Simulation summary

Crystal; Space group; System; Functional; Remark; Result; measured
Ba2HfZrO6; P4/mmm; -1.5% uniaxial strain along [110]; HSE06@PBE; -; calculated minimum vertical band gap 5.269 eV; -
BiGaAsSb; R3m; -; r2SCAN+SOC; doubtful; Fermi velocity averaged over the Fermi surface 10.67 10⁵ m/s; -
NbReSe3Te; P3m1; -; rVV10; -; density of states N(E) averaged over approximately E_F ± 0.2 eV 0.885 states/eV per atom; -
β-quartz SiO₂; -; biaxial ε_∥ = -0.8%, (0001) plane; non-SCC DFTB (tight binding); -; atomic volume 12.9 Å3/atom; unstrained SiO2 (P6222): volume 13.23 Å³/atom (diffraction)
Ni2AgSn; Fm-3m; -; DFT (PBEsol); -; elastic tensor component C44 83.50 GPa; -
Fe5Si3; P63/mcm; -1.2% biaxial strain in the (0001) plane; DFT (PBEsol); -; "density of states N(E) averaged over approximately E_F ± 0.4 eV 0.881 states/eV per atom; spin polarization near the Fermi level -29.95 %; max. atomic spin moment m_s 1.617 Bohr magnetons; elastic strain energy 4.461 meV atom⁻¹; average in-plane normal stress (+ tensile, − compressive) -5.568 GPa"; unstrained Fe5Si3 (Mn5Si3 type, P63/mcm): ordered moment 1.05 μB (for Fe, one of two inequivalent Fe sites)
Ga6AsN5; P31m; -0.8% biaxial strain in the (0001) plane; DFT (PBE); -; calculated minimum vertical band gap 0.856 eV; -
pyrite FeS₂; -; -; r2SCAN meta-GGA; -; atomic volume 13.2 Å3/atom; volume 13.24 Å³/atom (diffraction)
TiHf₂O₆; C222; shear strain of +3.6% between the [100] and [010] directions; DFT (PBEsol); -; calculated minimum vertical band gap 4.425 eV; -
TiSi₃O₈; Immm; -; PET-OMat-S (machine-learned potential); -; atomic volume 8.7 Å3/atom; -
Sn3GeO4; P21; -2% biaxial strain in the (010) plane; rev-vdW-DF2; doubtful; directionally averaged hole effective mass (harmonic mean) 1.122 mₑ; -
A7 Sb; -; -; r2SCAN meta-GGA; -; atomic volume 31.5 Å3/atom; volume 30.14 Å³/atom (diffraction)
FePb₂TaO₆; Fm-3m; biaxial ε_∥ = +1%, (111) plane; DFT (PBEsol); -; average in-plane normal stress (+ tensile, − compressive) 2.927 GPa; -
Zr₂CrB₂; P4/mbm; biaxial ε_∥ = +3%, (001) plane; DFT (PBE); not the ground state; "density of states N(E) averaged over approximately E_F ± 0.2 eV 0.690 states/eV per atom; spin polarization near the Fermi level -48.65 %; max. atomic spin moment m_s 1.149 Bohr magnetons; elastic strain energy 25.23 meV atom⁻¹; average in-plane normal stress (+ tensile, − compressive) 9.863 GPa"; -
SnReSSe3; P3m1; -2% biaxial strain in the (0001) plane; DFT-LDA; -; density of states N(E) averaged over approximately E_F ± 0.2 eV 0.650 states/eV per atom; -
YV₃O₆; R3; -; DFT (PBE); -; atomic volume 11.0 Å3/atom; -